Simulation summary

DFT-r2SCAN run on rhombohedral Rb3WO3F3 (space group R3, rhombohedral) finished: lowest zone-center optical phonon frequency (negative if imaginary) = 53.63 cm^-1
r²SCAN+rVV10 run on Sr2HgI4 (space group R-3m) finished: lowest zone-center optical phonon frequency (negative if imaginary) = 16.56 cm^-1
vdW-DF2 run on triclinic ZnInAlSeTe3 (space group P1, triclinic) finished: V/N = 34 Å³/atom
DFT-PBEsol run on cubic VPt3 (space group Pm-3m, cubic), -2% uniaxial strain along [111] (remark: doubtful) finished: average Fermi velocity = 2.530 10⁵ m/s
r²SCAN+D3(BJ) run on monoclinic BaSrZnB2O6 (space group Cm, monoclinic) finished: lowest zone-center optical phonon frequency (negative if imaginary) = 97.23 cm^-1, direction-averaged optical dielectric constant = 3.318, orientationally averaged refractive index in the long-wavelength limit = 1.821
DFT (LDA) run on tetragonal Mg4IrCu (space group I422, tetragonal) finished: V/N = 17 Å³/atom
DFT-PBEsol run on tetragonal MoIr2Ga (space group P4/mmm, tetragonal) finished: θ_D^el = 395.5 K
BLYP run on Nb4NiRu (space group P2/m) (remark: doubtful: it includes the strain energy of another functional's geometry) finished: energy relative to the composition-weighted average of Nb2Ru and Nb2Ni in their I4/mmm forms = 81.45 meV/atom
DFT-r2SCAN run on In3AlP4 (space group I-42m), -0.8% biaxial strain in the (100) plane finished: calculated band gap E_g = 1.7 eV; vs measured: In3AlP4 (alloy, P63mc): band gap 2.05 eV (nanostructure, 300 K, cathodoluminescence)
DFT-PBEsol run on monoclinic SrCoS2O8 (space group C2/m, monoclinic), on the lattice of BaCoS2O8 finished: calculated band gap E_g = 0.4 eV
DFT-r2SCAN run on rhombohedral ordered MgIn1.5Ga0.5O4 (space group R-3m, rhombohedral), -3.6% biaxial strain in the (11-20) plane finished: lowest zone-center optical phonon frequency (negative if imaginary) = 82.90 cm^-1, direction-averaged optical dielectric constant = 3.609, orientationally averaged refractive index in the long-wavelength limit = 1.900
DFT-PBEsol run on cubic MgHfAu2 (space group Fm-3m, cubic) finished: electronic DOS in a window of about ±0.2 eV centered on the Fermi energy = 0.486 states/eV per atom, average Fermi velocity = 6.628 10⁵ m/s